Simulation summary

Within GGA-PBE, orthorhombic Ba3P4 (Fdd2) is found to have a heat of formation of -1.09 eV per atom. A15 Mo3Os (Pm-3n) was studied in GGA-PBEsol, where its volume per atom equals 15.1 Å³/atom. Experimentally, it has a volume of 15.33 Å³/atom (diffraction). Within GGA-PBEsol, monoclinic Sc2GaAl3N6 (Cm) is found to have a volume per atom of 11.8 Å³/atom. Mg2CdAsCl3 (P4/mmm) was studied in GGA-PBE, where its heat of formation equals -1.12 eV per atom. berndtite (tin disulfide) (P-3m1) ((0001) biaxial strain, ε = +1%) was studied in PBE+D3(BJ), where its strain perpendicular to the (0001) plane equals -0.947 %. rhombohedral PbSiC2 (R3m) was studied in PET-OMat-S (machine-learned potential), where its volume per atom equals 14.4 Å³/atom. monoclinic CoNi3GeSi3 (Pm) ((001) biaxial strain, ε = -1.2%) was studied in DFT-LDA, where its first-shell Si bond distance (max.) equals 2.679 Å and its strain perpendicular to the (001) plane equals 1.223 %. orthorhombic Hg2MgSe2Te (Immm) was studied in WC, where its lowest optical phonon frequency at Γ (imaginary shown as negative) equals 35.31 cm^-1. Within GGA-PBEsol, a sheet of zirconium disulfide (ZrS2) (ε_biax = -0.75% in plane) (remark: without LO-TO splitting) is found to have a top zone-centre optical mode of 348 cm^-1. rhombohedral Pb4S3Se (R-3m) (-2.4% strain applied along the [0001] axis) was studied in PBE0, where its theoretical VBM–CBM gap equals 1.25 eV. cubic BaTi2SnO6 (Fm-3m) was studied in GGA-PBE, where its theoretical VBM–CBM gap equals 1.51 eV. Within GGA-PBEsol, cubic BST50 (BaSrTi2O6) (Fm-3m) (+0.8% strain applied along the [001] axis) is found to have a theoretical direct band gap of 1.682 eV. Measurements on BaSrTi2O6 (alloy, Pm-3m) find a smallest direct gap of 3.96 eV (film, optical transmittance). Within r²SCAN, trigonal WMoN2 (P3m1) ((10-10) biaxial strain, ε = -3%) (remark: doubtful: the average over energy may be far from the value at the Fermi level itself, and can even change the other way) is found to have a density of states within about 0.2 eV of the Fermi energy of 0.619 states/eV per atom. RuAl5 (Amm2) was studied in DFT-LDA, where its theoretical VBM–CBM gap equals 0.00 eV. Within GGA-PBEsol, rhombohedral Au6CdZrSe6 (R3) (at p = 6 GPa) is found to have a lattice parameter along the a axis of 7.037 Å, a ρ of 11.10 g/cm^3, a mean distance to the closest neighbouring atom of 2.598 Å, a smallest first-neighbour distance of zirconium of 2.679 Å, a first-shell Zr bond distance (max.) of 3.003 Å and a (V − V_0)/V_0 of -18.00 %. Within PET-OMat-S (machine-learned potential), monoclinic Ti2Nb3VN6 (Cm) ((001) biaxial strain, ε = -2%) is found to have a volume per atom of 10.0 Å³/atom.